How well do first-principles methods describe MnTiO3 (R3c)?

Bulk modulus. Calculations give 172 GPa with r²SCAN+U, 168 GPa with HSE06 hybrid DFT, 180 GPa with r²SCAN+U+rVV10 and 173 GPa with r2SCAN meta-GGA. Measurements give 179 GPa (powder, 300 K, X-ray diffraction in a diamond anvil cell) and 158 GPa (LiNbO3 type, MnTiO3 II).

Néel temperature. Calculations give 26 K with r²SCAN+U and 19 K with r²SCAN+U fit to orders, Monte Carlo. In the lab it is 24 K (II).

Lattice constant a. Calculations give 5.103 Å with DFT (PBEsol), 5.181 Å with DFT (PBE) and 5.176 Å with r2SCAN meta-GGA. In the lab it is 5.205 Å (LiNbO3 structure (MnTiO3 II)).

Curie-Weiss temperature. Calculations give -123 K with r²SCAN+U and -118 K with r²SCAN+U fit to orders. Experiment gives -175 K (II, high-pressure modification, magnetic susceptibility).

Lattice constant c. Calculations give 14.02 Å with DFT (PBE), 13.81 Å with r2SCAN meta-GGA and 13.82 Å with DFT (PBEsol). Measurements give 13.7 Å (LiNbO3 structure (MnTiO3 II)).

Density. Calculations give 4.819 g/cm³ with DFT (PBEsol), 4.69 g/cm³ with r²SCAN+U+rVV10, 4.75 g/cm³ with r²SCAN+rVV10, 4.594 g/cm³ with DFT (PBE), 4.49 g/cm³ with PBE+U, 4.65 g/cm³ with r²SCAN+U, 4.691 g/cm³ with r2SCAN meta-GGA and 4.7 g/cm³ with HSE06 hybrid DFT. Measurements give 4.68 g/cm³ (LiNbO3 structure (MnTiO3-II)).